Calculations on P at the Sn position in ilmenite-type calcium stannate (1 of 8 replaced) with hybrid DFT (HSE06) yield a calculated maximum bandgap in the neighbourhood of the Fermi energy of 4.320 eV and a calculated highest occupied to lowest unoccupied eigenvalue gap of 0.000 eV. When undoped CaSnO3 (R-3) is measured, the band gap is 4.4 eV (powder, optical absorption).
Calculations on a (100)-oriented surface of IST (Immm) (6.5 Å thin film) with SCAN+rVV10 yield a work function φ of 4.5 eV.
With DFT (r2SCAN), we obtain for Co5RuGe2Si (Amm2) a mean atomic volume of 12 Å³ per atom.
Calculations on ordered MgPt2Al0.5Ga1.5 (Fmm2) with PET-MAD-S 1.6 (machine-learned potential) yield a polycrystalline shear modulus in the Voigt-Reuss-Hill approximation of 34.63 GPa, a Hill-averaged Young's modulus of 94.32 GPa, a highest Γ-point phonon frequency of the simulation cell of 365.7 cm⁻¹, an E_mix (ref. MgPt2Ga2 and MgPt2Al2, both Pmmn) of 1.763 meV atom⁻¹, a Hill-averaged Poisson ratio of 0.362 and a polycrystalline longitudinal sound velocity of 3.897 km/s.